DFT results

With PET-OMat-S (machine-learned potential), we obtain for Mg3Mn3Se4Te2 (P3m1) (remark: not the ground state) a C44 of 10.41 GPa, a Hill-averaged Poisson ratio of 0.367, a polycrystalline longitudinal sound velocity of 3.826 km/s, a polycrystalline shear wave velocity of 1.755 km/s and an elastic Debye temperature θD of 192.6 K.
Calculations on ordered PbSnS1.5Se0.5 (R-3m) (uniaxial strain ε = -3% along [0001]) with MACE-MPA-0 (machine-learned potential) yield an elastic strain energy of 2.515 meV per atom and a uniaxial tensile stress (negative in compression) of -0.955 GPa.
Calculations on Li2TlP (Fm-3m) with MACE-MPA-0 (machine-learned potential) yield a bulk modulus B of 48 GPa.
Calculations on ordered Cs1.5K0.5Se (P-4m2) with r²SCAN yield a formation energy per atom of -1.26 eV/atom.
Calculations on SnSi5C6 (P31m) with HISS yield a calculated E_gap of 3.77 eV.
Calculations on LiGaS2 (I-42d) with r2SCAN+SOC yield a conduction-band effective mass of 0.37 mₑ.
Calculations on rock-salt GaN (biaxial ε∥ = +1.5%, (110) plane) with LDA yield a lowest optical-branch frequency at the BZ center (negative for an imaginary mode) of 160.5 1/cm.
Calculations on RuW2N3 (Cm) (lattice fixed to that of TiW2N3) with rev-vdW-DF2 yield a density of electronic states g(E) within roughly 0.2 eV on either side of the Fermi level of 0.438 states/eV per atom.
With DSH, we obtain for SrZnOS (P63mc) (on the lattice of BaZnOS) a calculated E_gap of 4.07 eV.
With PBEsol, we obtain for BaAs2Sb (C2/m) a formation energy per atom of -0.57 eV/atom.
With rVV10, we obtain for Zr2TeSe6 (C2/m) a mean atomic volume of 27.7 Å^3/atom.
Calculations on ordered Ti0.75Hf0.25Zn (P4/mmm) with MACE-MPA-0 (machine-learned potential) yield a bulk modulus B of 104 GPa.
With HSEsol, we obtain for K3LaY2Te6 (C2/m) (remark: doubtful: it includes the strain energy of another functional's geometry) an alloy formation enthalpy from the R-3m parent compounds KLaTe2 and KYTe2 of 4.204 meV per atom.
Calculations on MoNi2Al3 (P4/mmm) with r2SCAN+rVV10 yield a density of electronic states g(E) within roughly 0.2 eV on either side of the Fermi level of 0.373 states/eV per atom.
With SevenNet-0 (machine-learned potential), we obtain for BeSiP2 (Pna2_1) (remark: without LO-TO splitting) a highest phonon wavenumber at q = 0 (without LO–TO splitting) of 510 1/cm.
Calculations on ZnPbP2 (I-42d) (under biaxial strain of +3% in the (001) plane, other dimensions fixed) with r²SCAN (remark: without LO-TO splitting) yield a highest phonon wavenumber at q = 0 (without LO–TO splitting) of 304 1/cm.
With r²SCAN, we obtain for WAlO4 (P2_1/c) a mean atomic volume of 10.1 Å^3/atom. As measured, WAlO4 (C2/m) has a volume of 9.78 Å³/atom (diffraction).
Calculations on AsSe4SF (P1) with r2SCAN+D3(BJ) yield a bulk modulus B of 13 GPa.
Calculations on TlAt (Fm-3m) with SOGGA yield a linear birefringence (e-ray index minus o-ray index) of 0.000.
Calculations on ordered In0.5Ga0.5At3 (C2) with HSE06+D3(BJ) yield a lowest optical-branch frequency at the BZ center (negative for an imaginary mode) of 31.60 1/cm.
Calculations on Ag4S3O3 (P1) (-2% biaxial strain in the (100) plane) with GW (G0W0 from HSE06) (remark: doubtful) yield a calculated E_gap of 1.07 eV.
With r²SCAN, we obtain for BeCu2Br4 (I-42m) a reciprocal of the direction-averaged inverse hole effective mass of 1.355 mₑ.
With r²SCAN, we obtain for ZnGa2Se2Te2 (P1) a calculated E_gap of 1.63 eV.
Calculations on In2GaAl3As6 (P3m1) with PET-OMat-S (machine-learned potential) yield a mean atomic volume of 25.5 Å^3/atom.
With PBEsol, we obtain for TlGeP (P3m1) a formation energy per atom of 0.15 eV/atom.
With r²SCAN, we obtain for GaSbO4 (C2/m) (remark: doubtful) a reciprocal of the direction-averaged inverse hole effective mass of 6.124 mₑ.
Calculations on NaLi2AgI4 (I-42m) with LDA yield a mean atomic volume of 33.2 Å^3/atom.
Calculations on Nb4N2PAs (P-6m2) with PBEsol yield a bulk modulus B of 229 GPa.
Calculations on Mg2Ag6B (Fm-3m) with BEEF-vdW yield a density of electronic states g(E) within roughly 0.2 eV on either side of the Fermi level of 0.259 states/eV per atom.
With SevenNet-l3i5 (machine-learned potential), we obtain for HfW2C3 (P-3m1) a lowest optical-branch frequency at the BZ center (negative for an imaginary mode) of 60.01 1/cm.
With PBEsol+SOC, we obtain for CrB-type TaB (+1.5% uniaxial deformation along [001], cell otherwise fixed) a density of electronic states g(E) within roughly 0.2 eV on either side of the Fermi level of 0.202 states/eV per atom and a Fermi-surface average of vF of 5.930 10⁵ m/s.
Calculations on Ti4Al3Ag (I4/mmm) with HSE06 yield a formation energy per atom of -0.30 eV/atom.